Computed values

r2SCAN gives terbium(III) hydroxide (P63/m) a density of 3.94 g/cm³. In experiments on Tb(OH)3 (hexagonal, P63/m), the density is 5660 kg/m³.
r²SCAN+rVV10 gives BaP3 (P21/c) an energy of formation of -0.8 eV/atom.
r²SCAN+rVV10 predicts that EuICl (Pnma) has a theoretical least direct gap of 1.08 eV.
PBE predicts that EuFe2P2 (I4/mmm) has a theoretical band gap of 0.0 eV. Experimentally, it has a band gap of 0 eV (metallic, no gap).
HSE06 gives Ga2(NH2)F5 (C2) a theoretical least direct gap of 5.94 eV.
time-dependent LDA gives HfPd (Pnma) a main peak of electron energy loss by TDDFT of 19.5 eV.
r2SCAN predicts that MnNi2 (Pnma) has a volume of 12 Å³/atom.
r2SCAN predicts that FeCuP (P4/nmm) has a net moment of 0.0 μB/atom.
r2SCAN predicts that LiTiRuGa (F-43m) (remark: the magnetic order is undecided) has a net moment of 0.1 μB/atom.
r2SCAN gives BaCaRhH5 (Imm2) a volume of 14 Å³/atom.
PBE predicts that monoclinic Cu2SiS3 has a net moment of 0.0 μB/atom.
HSE06 predicts that KTe4 (R-3) has a theoretical band gap of 0.7 eV.
HSE06 predicts that CsSeO3 (P21/m) has a theoretical band gap of 5.1 eV.
PBE predicts that TiNi4Zn (Amm2) has a density of 8.05 g/cm³, an energy above competing phases of 60 meV/atom, a cohesive energy of 4.59 eV/atom and a states at Fermi level of 0.60 per eV per atom.
r2SCAN predicts that BaSn2As2 (P63/mmc) (no spin) has a density of 5.88 g/cm³, a cohesive energy of 3.48 eV/atom and a states at Fermi level of 0.02 per eV per atom.
a learned potential, on a structure that the potential relaxed and DFT didn't gives La2PtSn (Amm2) a volume by a learned potential, on a structure that it relaxed and DFT didn't of 27.94 Å³ per atom, a formation energy by a learned potential, on a structure that it relaxed and DFT didn't of -0.955 eV per atom and an energy above rivals by a learned potential, on a structure that it relaxed and DFT didn't of 73 meV per atom.